scheelite GdVO4: calculated and measured properties

### Highest zone-center phonon (calculated without LO-TO splitting)
| source | value | notes |
|---|---|---|
| measured | 830 cm⁻¹ | Raman |
| HSEsol | 889.4 cm⁻¹ | calculated |
| SevenNet-0 (machine-learned potential) | 775.8 cm⁻¹ | calculated |
| HSE06 | 876.5 cm⁻¹ | calculated |
| r²SCAN | 847 cm⁻¹ | calculated |
| PBEsol | 830.1 cm⁻¹ | calculated |